{"compound": "ordered Si0.375Ge0.625", "space_group": "Pmm2", "system": "-1.5% biaxial strain in the (100) plane", "method": "Tersoff (force field)", "lowest zone-center optical phonon frequency (negative if imaginary) [1/cm]": 115.5}
{"compound": "Pt4Si3V", "space_group": "Pm", "method": "PBEsol", "average volume per atom [Å3/atom]": 14.8}
{"compound": "C2HfNb", "space_group": "P4/mmm", "method": "PBEsol", "remark": "without LO-TO splitting", "ω_max(Γ) [1/cm]": 629}
{"compound": "2H-CuInO2", "system": "-3.6% biaxial strain in the (0001) plane", "method": "MACE-MPA-0 (machine-learned potential)", "remark": "without LO-TO splitting", "ω_max(Γ) [1/cm]": 648, "experiment": "unstrained CuInO2 (3-layer polytype, R-3m): highest zone-centre phonon = 678 cm⁻¹ (powder, Raman)"}